Computed values

HISS run on trigonal K4SeSO6 (No. 156) finished: calculated E_g^dir = 6.507 eV
r2SCANh run on trigonal ordered Cd0.375Zn0.625S (No. 156) finished: calculated E_g^dir = 2.464 eV
HSE run on trigonal Zn2CdTe3 (No. 157) finished: calculated E_g^dir = 1.857 eV
HSE run on Cd3S2Se (C2/c) finished: calculated E_g^dir = 0.738 eV
DD-r2SCANH run on orthorhombic LaAt3 (No. 63) finished: calculated E_g^dir = 2.822 eV
HSE12s run on cubic diamond (carbon), -2.4% uniaxial strain along [111] finished: calculated E_g^dir = 7.004 eV; vs measured: unstrained C (diamond, Fd-3m): smallest direct gap 7.3 eV (298 K)
HISS run on Sn3HfO8 (Immm), on the lattice of Sn3GeO8 finished: calculated E_g^dir = 5.515 eV
HSE run on monoclinic Hg3Cd2STe4 (No. 8), -2.4% uniaxial strain along [010] finished: calculated E_g^dir = 0.284 eV
r2SCAN0 run on tetragonal SnGeSi4 (No. 119) finished: calculated E_g^dir = 1.613 eV
GFN1-xTB (tight binding) run on tetragonal ordered Ge0.25Si0.75 (No. 115), at 3 GPa (remark: doubtful: the gap is so narrow that the bands may be crossed or inverted) finished: calculated E_g^dir = 0.319 eV
revM06 run on triclinic KYNa2I5Br (No. 1) finished: calculated E_g^dir = 6.275 eV
DD-RSH-CAM run on hexagonal HfSiO4 (hafnium(IV) silicate) (No. 186) finished: calculated E_g^dir = 9.441 eV
N12-SX run on rhombohedral PbHfO3 (lead hafnium oxide) (No. 160) finished: calculated E_g^dir = 4.333 eV; vs measured: PbHfO3 (perovskite, Pbam): band gap 3.4 eV (optical measurement)
PBE0-1/3+SOC run on trigonal ScRbS2O8 (No. 164) finished: calculated E_g^dir = 7.968 eV
B3LYP run on CdZn3S4 (P-4m2), on the lattice of CdZn3Se4 finished: calculated E_g^dir = 2.535 eV; vs measured: Cd0.25Zn0.75S (alloy, P63mc): band gap 3.2 eV (film, optical absorption)
r2SCAN+D3(BJ) run on cubic CTe2 (carbon ditelluride) (No. 205) finished: calculated E_g^dir = 1.549 eV
r2SCAN0 run on brookite titanium(IV) oxide (No. 61), +6.75% shear strain between [100] and [001] finished: calculated E_g^dir = 4.978 eV, strain energy = 17.98 meV per atom, shear stress = 8.085 GPa; vs measured: unstrained TiO2 (brookite, Pbca): band gap 3.2 eV (direct)
LDA run on tetragonal AlBP2 (No. 115), at 12 GPa (remark: doubtful: the gap is so narrow that the bands may be crossed or inverted) finished: calculated E_g^dir = 0.354 eV
mBJ run on tetragonal SnSi5 (No. 119), at 4.5 GPa finished: calculated E_g^dir = 0.817 eV
DD-RSH-CAM+SOC run on monoclinic AuAg2RbS2 (No. 12), -0.8% biaxial strain in the (010) plane finished: calculated E_g^dir = 3.624 eV
HSE12 run on rhombohedral Zn2BeMgS4 (No. 160) finished: calculated E_g^dir = 4.317 eV
DD-r2SCANH+SOC run on rhombohedral ZnMg3Ge2O8 (No. 166) finished: calculated E_g^dir = 6.062 eV
HSE run on trigonal ZnBeMgTe3 (No. 156) finished: calculated E_g^dir = 2.805 eV, direction-averaged hole mass m_h (harmonic mean) = 0.311 mₑ
DD-RSH-CAM run on trigonal MgBa2F6 (No. 164) finished: calculated E_g^dir = 13.45 eV